Compound  Symmetry  Case  Method  Remark  Result  measured
Si<sub>3</sub>C<sub>4</sub>  No. 12  +3% shear, axes [100] and [010]  Tersoff (force field)  -  energy relative to the unstrained cell 11.75 meV/atom; shear stress 12.94 GPa  -
Be<sub>3</sub>Mg<sub>4</sub>S<sub>6</sub>Se  No. 160  -  SevenNet-0 (machine-learned potential)  -  bulk modulus 62 GPa  -
CuMoTi<sub>2</sub>  No. 225  -  PET-OMat-S (machine-learned potential)  -  longitudinal speed of sound in a polycrystal 5.563 km/s; transverse speed of sound in a polycrystal 2.789 km/s; elastic Debye temperature 376.9 K  -
Ti2Co3Rh3  R-3m  -  PBEsol  -  volume 12.5 Å³ per atom  -
Ir<sub>3</sub>Te<sub>4</sub>  No. 166  +1.6% isotropic strain within the (11-20) plane  BLYP  -  density of states within about 0.2 eV of the Fermi level 0.949 states/eV per atom  -
C<sub>4</sub>H<sub>2</sub>N<sub>4</sub>S<sub>4</sub>  No. 15  -  rVV10  doubtful  hole mass (harmonic mean over directions) 4.190 m_e  -
NiRhTa<sub>4</sub>  No. 97  -  MACE-MPA-0 (machine-learned potential)  -  shear modulus (Hill average) 60.42 GPa; Young's modulus (Hill average) 167.6 GPa; elastic constant C11 344.6 GPa; elastic constant C12 239.7 GPa; elastic constant C13 176.9 GPa; elastic constant C33 355.7 GPa  -
NiAgB2F8  P-3m1  -  optB88-vdW  -  theoretical band gap 0.00 eV  -
Ta3Ni  Pm-3n  -  SevenNet-0 (machine-learned potential)  -  longitudinal speed of sound in a polycrystal 4.123 km/s; transverse speed of sound in a polycrystal 1.692 km/s; elastic Debye temperature 223.8 K  -
Al<sub>2</sub>Ru  No. 139  -1.5% isotropic strain within the (100) plane  PBEsol+DMFT  -  theoretical band gap 0.00 eV  unstrained Al2Ru (Fddd): band gap = 0.3 eV (polycrystal, 95% dense, Arrhenius fit of resistivity above 500 K)
VWS3Se  P3m1  at 6 GPa  LDA  -  density of states within about 0.4 eV of the Fermi level 0.428 states/eV per atom; spin polarisation near the Fermi level -0.96 %; largest spin moment on one atom 0.140 μB  -
CuNbO3  P21/c  -  r2SCAN  -  onset of strong absorption (10 per μm) 1.576 eV; reflectance at 589 nm 33.37 %; refractive index at 589 nm 3.043; extinction coefficient at 589 nm 1.387; refractive index at 193 nm 2.046; extinction coefficient at 193 nm 1.443  -
PtNiSe<sub>2</sub>  No. 58  -  MS-B86bl  -  volume 17.0 Å³ per atom  -
Cs<sub>2</sub>IrF<sub>6</sub> (cesium hexafluoroiridate(IV))  No. 225  +1% isotropic strain within the (111) plane  r2SCAN  -  spin polarisation near the Fermi level -100 %; largest spin moment on one atom 0.718 μB; mean in-plane stress, positive in tension 0.277 GPa  -
Mg2HgZnS4  Cm  -1.5% biaxial strain in the (010) plane  PBEsol  -  median energy of the optical transitions 5.845 eV; energy relative to the unstrained cell 3.256 meV/atom; mean in-plane stress, positive in tension -1.449 GPa  -
C<sub>2</sub>H<sub>4</sub>O<sub>2</sub>SSe  No. 7  at p = 6 GPa  PET-OMat-S+D3(BJ) (machine-learned potential)  without LO-TO splitting  highest zone-center phonon 3177 cm⁻¹  -
PbAlSb  No. 164  -  HSE06  -  theoretical band gap 0.00 eV  -
SnHf<sub>3</sub>S<sub>7</sub>Se  No. 156  -  HSE06+D3(BJ)  -  theoretical smallest direct gap 2.188 eV  -
GaPtV  No. 63  -  r2SCAN  -  magnetic moment 0.00 μB per atom  -
TiMo2TaSi4  Pmm2  +1.2% biaxial strain in the (100) plane  PBEsol  -  volume 14.8 Å³ per atom  -
SnPbTe<sub>2</sub>  No. 123  -  PET-OMat-S (machine-learned potential)  -  shear modulus (Hill average) 19.14 GPa; Young's modulus (Hill average) 49.09 GPa; elastic constant C11 62.28 GPa; elastic constant C12 42.31 GPa; elastic constant C13 7.64 GPa; elastic constant C33 98.30 GPa  -
GaAl<sub>5</sub>N<sub>5</sub>As  No. 1  +2.4% isotropic strain within the (001) plane  PBEsol  -  electron effective mass 0.22 electron masses  -
Cu3AsS2Se2  Fmm2  +2.4% biaxial strain in the (100) plane, other dimensions held  HSE06  -  theoretical band gap 0.00 eV  -
Au2CuSn4  C2/m  +1.5% biaxial strain in the (010) plane  r2SCAN  -  lattice constant a 12.97 Å; lattice constant b 4.123 Å; lattice constant c 7.187 Å; density 9.676 g/cm³; mean distance to the nearest neighbour 2.717 Å; shortest distance from Cu to its first shell of neighbours 2.700 Å  -
Li2GeS3  Imm2  -  PBEsol  -  theoretical smallest direct gap 1.243 eV  -
Mo3V2  P4/mmm  -  r2SCAN  -  formation energy -0.12 eV per atom  -
GeSi<sub>4</sub>  No. 141  -  HSE06  -  volume 20.6 Å³ per atom  -
CrMo<sub>4</sub>Si<sub>3</sub>  No. 140  -0.5% isotropic strain within the (100) plane  PBEsol  -  density of states within about 0.4 eV of the Fermi level 0.689 states/eV per atom; energy relative to the unstrained cell 0.999 meV/atom; mean in-plane stress, positive in tension -2.352 GPa  -
C<sub>2</sub>N<sub>4</sub>O<sub>4</sub>Se<sub>3</sub>  No. 15  at the lattice parameters of C<sub>2</sub>N<sub>4</sub>O<sub>4</sub>S<sub>3</sub>  r2SCAN  -  electron effective mass 2.28 electron masses  -
tetragonal calcium titanate  -  -  GLLB-SC  doubtful  hole mass (harmonic mean over directions) 2.283 m_e  -
L12 Cu<sub>3</sub>Pt  -  (110) in-plane biaxial strain of +2%, no out-of-plane cell relaxation  HSE06  -  theoretical band gap 0.00 eV  unstrained Cu3Pt (ordered L1_2, Pm-3m): band gap = 0 eV (metallic, no gap)
GaCr<sub>2</sub>N  No. 160  -  MACE-MPA-0 (machine-learned potential)  -  bulk modulus 159 GPa  -